Computed values

[GW (G0W0 from PBE)] WSSe (space group #164), uniaxial [11-20] strain of +1.5%: computed energy band gap = 1.1 eV [observed: WSSe (P3m1): optical gap 1.9 eV (film, 1 layer, 0 K, photoluminescence)]
[PBE0@PBE] tetragonal perovskite strontium zirconium trioxide, uniaxial [110] strain of -2%: computed energy band gap = 6.3 eV
[GW (G0W0 from PBE)] norsethite BaMgC2O6 (space group #166), relaxed from the R32 structure: computed energy band gap = 7.0 eV
[DFT-LDA] Na4ZrCO6 (space group C2), +3% biaxial strain in the (010) plane, other dimensions held: computed energy band gap = 3.3 eV
[PBE0] ordered W0.75Mo0.25S1.5Se0.5 (space group #156), uniaxial [11-20] strain of +3%: computed energy band gap = 1.6 eV
[DFT-LDA] Pt8Bi2Te (space group #123), P = 3 GPa: computed energy band gap = 0.0 eV
[HSE] GaCl3 (gallium chloride), 2D form: computed energy band gap = 5.3 eV
[GGA-PBEsol] TaSi3C4 (space group #8), with the lattice vectors of GeSi3C4: computed energy band gap = 0.0 eV
[GGA-PBEsol] CsTlI3 (space group #225): computed energy band gap = 0.0 eV
[GGA-PBE] YScGa2N4 (space group #8), P = 9 GPa: computed energy band gap = 1.4 eV
[DFT-LDA] ScTaB2 (space group Pmn21): computed energy band gap = 0.0 eV
[HSE06@PBE] SiPBr (space group #46): computed energy band gap = 1.6 eV
[WC+SOC] wurtzite beryllium telluride: computed energy band gap = 1.9 eV [observed: BeTe (F-43m): band gap 2.8 eV (indirect)]
[GFN1-xTB (tight binding)] ordered MoS1.5Se0.5 (space group #31) (remark: doubtful: it relaxed to a cell whose proportions differ from the given one's by over 8%): computed energy band gap = 0.7 eV [observed: MoS1.5Se0.5 (alloy, P63/mmc): optical gap 1.79 eV (1 layer, photoluminescence)]
[PBE0@PBE] cubic BaSnO3 (space group Pm-3m): computed energy band gap = 3.3 eV [observed: band gap 3.1 eV (perovskite)]
[HSE06@PBE] AgGaO2 (space group P63/mmc), on the lattice of AgAlO2: computed energy band gap = 2.2 eV [observed: unstrained AgGaO2 (α, delafossite, R-3m): band gap 2.38 eV]
[HSE03] Y3InN4 (space group #139): computed energy band gap = 1.6 eV
[revPBE] PbCuOF (space group P4/nmm), on the lattice of BaCuOF: computed energy band gap = 0.3 eV
[GGA-PBE] CrWO2 (space group #174): computed energy band gap = 0.0 eV
[GGA-PBE] BAl3N4 (space group #215): computed energy band gap = 3.4 eV
[WC] ZrSn3S8 (space group R-3m): computed energy band gap = 0.5 eV
[GGA-PBE] K4Sb2O5 (space group #38), uniaxial [001] strain of -1.2% (remark: doubtful: the gap is so narrow that the bands may be crossed or inverted): computed energy band gap = 0.0 eV
[GGA-PBE] full-Heusler NbFe2Al (space group #225): computed energy band gap = 0.3 eV
[GGA-PBEsol] GeTe (germanium(II) telluride) (space group #62) (remark: doubtful): computed energy band gap = 0.2 eV [observed: GeTe (distorted rock salt, R3m): band gap 0.6 eV]
[PBEsol0] beta-trisilicon tetranitride, at 4 GPa, starting from the P63/m structure: computed energy band gap = 6.5 eV [observed: Si3N4 (γ, spinel, Fd-3m) at ambient pressure: band gap 5.05 eV]
[B3LYP] ordered Ga0.5Al0.5Sb (space group #156), (11-20)-plane biaxial strain: +1%: computed energy band gap = 1.1 eV
[RPBE] Li3LaBi2 (space group P-3m1): computed energy band gap = 0.2 eV
[DFT-LDA] Hf4PtMg (space group #12): computed energy band gap = 0.0 eV
[r2SCAN+D3(BJ)] In6AlAs7 (space group #8), +1.6% [100] uniaxial strain, lateral dimensions fixed: computed energy band gap = 0.3 eV
[HSE06@PBE] Cd3F2Br4 (space group #139), (001)-plane biaxial strain: +0.8%: computed energy band gap = 2.9 eV
[r2SCAN+D3(BJ)] ordered GeS1.4Se0.6 (space group #156): computed energy band gap = 0.0 eV
[r²SCAN] ZrSiCSn (space group #156): computed energy band gap = 0.0 eV